Within r²SCAN+U+rVV10, triclinic CuMgTeSe3O10 (P1) is found to have a ΔE_f of -1.20 eV per atom. Within DFT (r2SCAN), a (11-20)-oriented trigonal TiRu2OsAl2 surface (P-3m1) is found to have an adsorption energy of intact N2 (r²SCAN) of -1.66 eV. a (21-34)-oriented rhombohedral Ti6Ru7Be surface (R-3) was studied in DFT (r2SCAN), where its E_surf equals 2.92 J/m2. cubic Sc6Ti21C26 (Fm-3m) was studied in DFT (PBEsol), where its bulk modulus K equals 233 GPa. orthorhombic KTi6Ru6Al2Bi2 (Pmm2) was studied in DFT (r2SCAN), where its magnetization M equals 0.00 μ_B/atom. monoclinic Cu2CdSiTe2S2 (C2) was studied in r²SCANh, where its ΔE_f equals -0.45 eV per atom. a (10-17)-oriented rhombohedral CuZr2N2S2 surface (R3m) was studied in DFT (r2SCAN), where its E_surf equals 0.83 J/m2. triclinic (H3O)8CuSn4Cl23·32H2O (P1) was studied in hybrid DFT (HSE06), where its calculated E_g equals 2.81 eV. Within DFT (r2SCAN), Ti3SnC2 MAX phase (P63/mmc) is found to have a magnetization M of 0.00 μ_B/atom. a (310)-oriented orthorhombic ordered Hf1.5Zr2.5N surface (Ibam) was studied in DFT (r2SCAN), where its E_surf equals 1.78 J/m2. Ag3PdIn2(SO4)6 (P-1) was studied in r²SCANh (remark: the magnetic order is undecided), where its maximum local moment m_max equals 0.65 Bohr magnetons, its saturation magnetisation μ_0M_s equals 0.02 T and its energy by which FM order is favored over the best competing order equals 0.0 meV per magnetic atom. Within r²SCAN+rVV10, monoclinic ordered CdSiSb0.5As1.5 (C2) is found to have a magnetization M of 0.00 μ_B/atom. Within DFT (r2SCAN), CoNi7Pt13Cu4Au3 (P4mm) is found to have a density of 16.55 g cm⁻³, a ΔE vs. competing phases of 16 meV per atom, a cohesive energy (E_coh) of 5.01 eV per atom and a DOS at E_F of 0.74 per eV per atom. Within r²SCAN+rVV10, orthorhombic Al8As6S3 (Cmc21) is found to have a bulk modulus K of 60 GPa. Within DFT (r2SCAN), Ti2AuN (P63/mmc) is found to have a ΔE_f of -1.22 eV per atom. KNbO2 (P21/m) was studied in r²SCAN+rVV10, where its modulus of rigidity equals 75 GPa and its elastic modulus equals 190 GPa. The (0001) surface of MgTeO3 (P6322) was studied in r²SCAN+rVV10, where its IP equals 5.45 eV. trigonal Ni5Cr2O8 (P-3) was studied in DFT (r2SCAN), where its maximum local moment m_max equals 2.40 Bohr magnetons, its saturation magnetisation μ_0M_s equals 0.00 T and its energy by which FM order is favored over the best competing order equals -115 meV per magnetic atom. rhombohedral ZnPdF6 (R-3) was studied in r²SCAN0, where its calculated E_g equals 5.20 eV. Within r²SCAN+U, trigonal Cs3TlMo2(SO4)6 (P-3) (remark: the magnetic order is undecided) is found to have a magnetization M of 0.17 μ_B/atom. Within DFT (PBEsol), Cu2MnAl Heusler alloy (Fm-3m) is found to have a bulk modulus K of 144 GPa. Measurements on Cu2MnAl (Fm-3m) find a bulk modulus of 109.9 GPa (300 K, from the elastic constants measured by Michelutti et al.). a (01-1)-oriented triclinic NiV3O9 surface (P-1) was studied in DFT (r2SCAN), where its H2O adsorption energy at a metal or metalloid cation site equals -1.14 eV, its NH3 adsorption energy at a metal or metalloid cation site equals -1.52 eV and its adsorption energy difference (H2O minus NH3) at a metal or metalloid cation site equals 0.38 eV. Within r²SCAN+U+rVV10, triclinic Ni3Mo4O15 (P-1) is found to have an atomic volume of 11.7 A^3/atom. orthorhombic CdSnSe2 (Cmc21) was studied in DFT (r2SCAN), where its magnetization M equals 0.00 μ_B/atom.